Calculated properties

formula  space group  experimental value  theory  remark  formation energy [eV per atom]
AgAlSe2O8  C2/m  -  BLYP  doubtful: it includes the strain energy of another functional's geometry  -0.65
AgInSeS  I212121  -  PET-OMat-S (machine-learned potential)  -  -0.44
PtNiGeSi  Pmc21  -  SevenNet-0 (machine-learned potential)  -  -0.48
Ta2Ti2MoP5  P-6m2  -  AM05  -  -0.98
KLi2P  R-3m  -  PET-OMat-S (machine-learned potential)  -  -0.56
Sc6OsRu3Au2  I4mm  -  PET-OMAD-S (machine-learned potential)  -  -0.66
Sc2Si  P63/mmc  -  SevenNet-l3i5 (machine-learned potential)  -  -0.59
MgHg2MnTe4  P-4m2  -  DFT (PBEsol)  not the ground state  -0.25
YPd2Al3  P6/mmm  -  r2SCAN meta-GGA  -  -0.91
V3CrW2  Amm2  -  LAK  doubtful: it includes the strain energy of another functional's geometry  0.08
Ni2CuAl  P4/mmm  Ni2CuAl (alloy, Pm-3m): formation enthalpy -155.6 kJ/mol (high-temperature direct reaction calorimetry)  DFT-LDA  -  -0.44
SnC2O4  C2/c  -  DFT-LDA  -  -1.31
Au4TeSe5  I4/m  -  HSE06 hybrid DFT  -  0.13
InAl2PAs2  Cm  -  revTPSS  doubtful: it includes the strain energy of another functional's geometry  -0.38
Mn2FeC6As6  P-31m  -  DFT (PBEsol)  -  1.36
Mo3C2P  R32  -  PET-OMAD-S (machine-learned potential)  -  -0.19
MgPbP2O8  C2/m  -  r²SCAN+rVV10  -  -2.25
ordered Hf1.5Zr0.5VN3  P-6m2  -  DFT (PBEsol)  -  -1.51
MgGd3O  Pm-3m  -  HSE06 hybrid DFT  not the ground state  -1.14
RbMg4P3  P4/mmm  -  HSE06 hybrid DFT  doubtful: it includes the strain energy of another functional's geometry  -0.73
rhombohedral LaFeO3  -  LaFeO3 (Pnma): formation enthalpy -1374 kJ/mol, or -2.848 eV/atom (298 K)  DFT-LDA  doubtful  -2.81
LaCo  R-3m  -  DFT-LDA  doubtful: it includes the strain energy of another functional's geometry  -0.05
WIrTiAl  F-43m  -  r2SCAN meta-GGA  -  -0.29
Hf5Ru3  P4/mmm  -  DFT (PBEsol)  -  -0.54